Computed values

| formula | space group | system | theory | volume per atom [Å³/atom] | experiment |
|---|---|---|---|---|---|
| B₆Cr₂Th | No. 71 | -1% uniaxial strain parallel to [001] | PBEsol | 9.2 | unstrained B6Cr2Th (Immm): volume 9.67 Å³/atom (diffraction) |
| shandite Ni₃Pb₂S₂ | - | (0001)-plane biaxial strain: +3% | SCAN | 18.2 | unstrained Ni3Pb2S2 (R-3m): volume 17.51 Å³/atom (diffraction) |
| PtS₄Zr | No. 10 | (100)-plane biaxial strain: -0.8% | PBE+D3(BJ) | 19.5 | - |
| Ag₂AsLi₂Sb₃Sn₂ | No. 42 | (100)-plane biaxial strain: -0.8% | PBE | 27.0 | - |
| Cu₂O₃Sr | No. 65 | (001)-plane biaxial strain: -3% | RPBE | 13.8 | - |
| CuTi | No. 187 | - | LDA | 13.2 | CuTi (P4/mmm): volume 14.08 Å³/atom (diffraction) |
| Au₂NiPd₃Sn₂ | No. 25 | - | SevenNet-0 (machine-learned potential) | 16.9 | - |
| Cd3STe2 | Cm | - | optB88-vdW | 32.7 | - |